DFT results

Calculations on CCr2GdSi2 (P4/mmm) with r²SCAN yield a largest atomic magnetic moment of 6.99 μ_B, a volume magnetization μ_0M of 0.00 T, a magnitude of the spin polarization at the Fermi level of 0.0 % and an energy of the lowest non-ferromagnetic order relative to the ferromagnetic state of -7 meV per magnetic atom.
With r²SCAN, we obtain for Ni5Rb2Se5 (Pmmm) a largest atomic magnetic moment of 0.46 μ_B, a volume magnetization μ_0M of 0.00 T, a magnitude of the spin polarization at the Fermi level of 0.0 % and an energy of the lowest non-ferromagnetic order relative to the ferromagnetic state of -16 meV per magnetic atom.
With r²SCAN, we obtain for CaBe2TeO6 (R-3) an ion-clamped dielectric constant (r²SCAN) of 3.19.
Calculations on CaHg2Zn2 (I4/mmm) with r²SCAN yield a calculated density of 8.72 g/cm^3, an energy relative to the most stable decomposition products of 89 meV atom⁻¹, a cohesive energy (E_coh) of 1.46 eV atom⁻¹ and a Fermi-level density of states of 0.41 per eV per atom.
Calculations on FeH5Zr2 (I4/m) with r²SCAN yield a largest atomic magnetic moment of 2.17 μ_B, a volume magnetization μ_0M of 0.00 T, a magnitude of the spin polarization at the Fermi level of 0.0 % and an energy of the lowest non-ferromagnetic order relative to the ferromagnetic state of -9 meV per magnetic atom.
With r²SCAN, we obtain for O4UY (I41/amd) a calculated density of 8.56 g/cm^3, an energy relative to the most stable decomposition products of 25 meV atom⁻¹ and a cohesive energy (E_coh) of 7.25 eV atom⁻¹.
With GGA-PBE, we obtain for Cr3HN2 (R-3m) a formation enthalpy of -0.35 eV atom⁻¹.
With HSE06, we obtain for LaY3O6 (R3) a computed E_g of 5.73 eV.
Calculations on B7Cl2Dy2S9 (P-3) with a learned potential, on a structure that the potential relaxed and DFT didn't yield a MLIP-relaxed volume (no DFT relaxation) of 18.28 Å³ per atom, a ΔE_f with both energy and relaxation from an ML potential instead of DFT of -1.071 eV atom⁻¹ and a ΔE_MLIP vs. competing phases (MLIP-relaxed, not DFT-relaxed) of 56 meV atom⁻¹.
Calculations on bismuth oxysulfide (Pnnm) with HSE06 yield a computed minimum direct band gap of 1.99 eV.
With GGA-PBE, we obtain for HfMo5Si4 (Amm2) a volume of 15.0 Å³ per atom.
With r²SCAN, we obtain for TlF3 (Pnma) a volume of 12.5 Å³ per atom. Experimentally, TlF3 (Pnma) has a volume of 12.25 Å³/atom (diffraction).
Calculations on N3YZn3 (R3m) with HSE06 yield a volume of 12.3 Å³ per atom.
Calculations on CePt2Al2 (P4/nmm) with r²SCAN yield a largest atomic magnetic moment of 0.92 μ_B, a volume magnetization μ_0M of 0.00 T, a magnitude of the spin polarization at the Fermi level of 0.0 % and an energy of the lowest non-ferromagnetic order relative to the ferromagnetic state of -4 meV per magnetic atom.
Calculations on K2SrFeH6 (Fm-3m) with GGA-PBE yield a computed minimum direct band gap of 1.05 eV.
Calculations on NaSrTlSn (F-43m) with r²SCAN yield a computed E_g of 0.25 eV.